[hybrid DFT (HSE06)] half-Heusler YPdBi (F-43m): calculated smallest valence-to-conduction band separation at the same k-point = 0.42 eV; vs measured: band gap = 0.1 eV (4.6 K, scanning tunnelling spectroscopy)
[DFT (r2SCAN)] tetragonal YCu2Ga2 (I4/mmm): net magnetic moment μ = 0.00 μB/atom
[DFT (PBE)] L21 Fe2CoGa (Fm-3m): largest atom-resolved magnetic moment = 2.25 μ_B, saturation magnetic polarisation Js = 1.50 T, unsigned degree of spin polarisation at EF = 60 %, FM stabilisation energy against the most favourable competing order = 94 meV per magnetic atom; vs measured: saturation moment per atom = 1.27 μB (L2_1)
[DFT (r2SCAN)] orthorhombic Sc2Ni2Pb (Cmmm): net magnetic moment μ = 0.00 μB/atom
[DFT (r2SCAN)] Pb(OH)3 (P1): net magnetic moment μ = 0.00 μB/atom
[DFT (PBE)] orthorhombic EuGdCuTe3 (Cmcm): net magnetic moment μ = 0.00 μB/atom
[DFT (r2SCAN)] hexagonal YMgAu (P-62m): cell volume per atom = 22.6 Å^3/atom
[DFT (r2SCAN)] LiMnPtSn (F-43m): E_form = -0.62 eV per atom
[DFT (PBE)] trigonal Nd2O2S (P-3m1) (remark: 4f levels left out): calculated smallest valence-to-conduction band separation at the same k-point = 3.47 eV
[DFT (PBE)] orthorhombic ordered Sr0.5Ca0.5Pt (Cmcm): E_form = -0.77 eV per atom
[hybrid DFT (HSE06)] orthorhombic LuY2O4Br (Cmcm): cell volume per atom = 16.9 Å^3/atom
[DFT (LDA)] trigonal La2CBr2 (P-3m1), compare: mixture: DFT-LDA atomic volume = 26.68 Å^3/atom, LDA-calculated formation enthalpy ΔHf at 0 K = -1.127 eV per atom